{"formula": "B8P3As4Sb", "sg": "Pm", "xc": "GFN1-xTB (tight binding)", "cell volume per atom [Å³/atom]": 13.0}
{"formula": "MnRh2Al3", "sg": "P4/mmm", "case": "+3% (110) biaxial strain", "xc": "MS1", "cell volume per atom [Å³/atom]": 13.5}
{"formula": "2H-tungsten diselenide", "case": "external pressure of 3 GPa", "xc": "GFN1-xTB (tight binding)", "cell volume per atom [Å³/atom]": 17.9, "observed": "WSe2 (P63/mmc) at ambient pressure: volume = 20.26 Å³/atom (diffraction)"}
{"formula": "indium(III) nitride", "sg": "F-43m", "case": "external pressure of 5 GPa", "xc": "r2SCANh", "cell volume per atom [Å³/atom]": 15.0, "observed": "InN (P63mc) at ambient pressure: volume = 15.39 Å³/atom (diffraction)"}
{"formula": "VCo3Ga4", "sg": "P4/mmm", "xc": "r²SCAN", "cell volume per atom [Å³/atom]": 12.1}
{"formula": "MgTe", "sg": "Fm-3m", "xc": "AFQMC", "cell volume per atom [Å³/atom]": 26.0, "observed": "MgTe (P63mc): volume = 32.42 Å³/atom (diffraction)"}
{"formula": "ScCu2Si2", "sg": "I4/mmm", "xc": "vdW-DF2", "cell volume per atom [Å³/atom]": 15.8}
{"formula": "Sr4Te3", "sg": "R-3m", "case": "at 0.5 GPa", "xc": "r²SCAN", "cell volume per atom [Å³/atom]": 40.7}